First-principles data

Fe₃PtB₂ (Fmm2) by vdW-DF → net magnetic moment 1.13 μB/atom
chalcopyrite MgSiP₂, -2% uniaxial deformation along [110] by AM05 → computed band gap 1.32 eV; vs lab value: unstrained MgSiP2 (I-42d): band gap 2.2 eV